DFT results

crystal & space group & system & theory & volume [Å³ per atom] & observed \\
\hline
LaCaSi4 & P6/mmm, No. 191 & - & PBEsol & 20.3 & - \\
BeCdO2 & I-42d, No. 122 & at 1.5 GPa & PET-MAD-S 1.6 (machine-learned potential) & 10.2 & - \\
scheelite-type BaMoO4 & I41/a & +2.4% uniaxial strain along [100] & PBEsol & 16.4 & unstrained BaMoO4 (I41/a): volume = 16.67 Å³/atom (298 K, diffraction) \\
ZrTiSi2 & Pmn21, No. 31 & - & PET-MAD-S 1.6 (machine-learned potential) & 16.3 & - \\
Zr2N & I41/amd, No. 141 & +1.5% biaxial strain in the (001) plane & HSE06 & 16.5 & - \\
La4C4S3O & Cm, No. 8 & - & PBEsol & 20.9 & - \\
CsSnTlCl6 & P312, No. 149 & - & r2SCAN & 37.6 & - \\
double perovskite Cs2NaScBr6 & Fm-3m & - & MS-B86bl & 37.6 & - \\